YTaO₄ (yttrium orthotantalate) (P4̄m2), pressure: 1.5 GPa / GW (G0W0 from PBE) / calculated minimum direct band gap 4.233 eV [expt.: YTaO4 (C2/c) at ambient pressure: band gap = 5.0 eV (transmittance)]
GeBi₂Sb₂S₇ (P3m1) / HSEsol / calculated band gap 0.9 eV
NbW₃Se₃Te₅ (Pm) / PET-OMat-S (machine-learned potential) (remark: doubtful: it includes the strain energy of another functional's geometry) / heat of formation -0.3 eV/atom
ZrMo2O8, sheet, +3.2% uniaxial strain in its plane, at right angles to a shortest lattice vector / MACE-MPA-0 (machine-learned potential) / strain energy per atom 4.505 meV per atom / uniaxial stress (tension positive) 1.647 N/m
MoW₃S₅Se₃ (Cm) / GFN1-xTB (tight binding) / cell volume per atom 18 Å³ per atom
ZnS (P63/mmc) / rev-vdW-DF2 / heat of formation -0.6 eV/atom [expt.: ZnS (cubic, F-43m): formation enthalpy = -205.2 kJ/mol (298 K)]
VSeTe (P3̄m1) / DFT (LDA) / magnetic moment 0.3 μ_B/atom
ordered PbS₀.₂₅Se₀.₇₅ (P4/mmm), -4.5% [001] uniaxial strain / PET-OMat-S (machine-learned potential) / cell volume per atom 28 Å³ per atom
ordered Hg₀.₁₂₅Zn₀.₈₇₅Te (Pm), -1.5% isotropic strain within the (010) plane / Stillinger-Weber (force field) / strain energy per atom 3.463 meV per atom / half-trace of the in-plane stress tensor (compression negative) -1.304 GPa
AlY₂Sc₂N₅ (R3m), pressure: 5 GPa / PET-OMat-S+D3(BJ) (machine-learned potential) / cell volume per atom 12 Å³ per atom
MgLi (P6̄m2) / DFT-PBE / heat of formation 0.0 eV/atom
ordered MoS₁.₅Te₀.₅ (P3m1), +0.75% [0001] uniaxial strain / B3LYP / calculated band gap 1.1 eV
ordered Al₀.₅In₀.₅N (P4̄m2) / GW (G0W0 from PBEsol) / calculated band gap 1.9 eV [expt.: Al0.5In0.5N (alloy, wurtzite, P63mc): optical gap = 2.56 eV (film, sputtered on sapphire, degenerate n-type 10^20-10^21 cm-3, Burstein-Moss shifted)]
WTe₂ (tungsten(IV) telluride), sheet / HSEsol (remark: doubtful: the step to a band edge, which was taken from another method's bands, may not hold here) / calculated minimum direct band gap 1.757 eV
NbHf₂TiC₄ (C2/m) / DFT-PBEsol / cell volume per atom 11 Å³ per atom
HfSiO4 (F-43m), -0.8% biaxial strain in the (001) plane / DFT-PBEsol / calculated minimum direct band gap 5.252 eV